Simulation summary

crystal & symmetry & expt. & theory & volume [Å³ per atom] \\
\hline
Lu3H2O3F & P3m1, #156 & - & r2SCAN+rVV10 & 11.6 \\
Ta3Os5B2 & P4/mbm, #127 & - & GGA-PBE & 13.7 \\
CuFe2Cr3S8 & R3m, #160 & - & r²SCAN & 17.4 \\
Mn2Ir2Al & I4/mmm, #139 & - & r²SCAN & 13.9 \\
HfSCl & Pmmn, #59 & - & r2SCAN+rVV10 & 21.6 \\
K2Se3 & Cmc21, #36 & volume 30.89 Å³/atom (diffraction) & GGA-PBE & 31.9 \\
SrZrN2 & R-3m, #166 & - & HSE & 14.4 \\
BaBeGe & P63/mmc & - & r²SCAN & 24.9 \\
MnV3O5 & P21/m & - & r2SCAN+U & 10.1 \\
Pa8Ni6In & R-3, #148 & - & HSE & 19.5 \\
Ni8Fe3S12 & P-31m, #162 & - & r²SCAN & 14.7 \\
BeHCl & C2221, #20 & - & r2SCAN+rVV10 & 13.4 \\
Rb2AuSb & Cmcm & - & GGA-PBE & 39.4 \\
Mn5O8(OH)2 & Cm, #8 & - & PBE+U & 9.4 \\
NH4H2PCl2 & C2/m & - & r2SCAN+D4 & 13.3 \\
PdAu2In3 & Cmcm, #63 & - & r²SCAN & 20.2 \\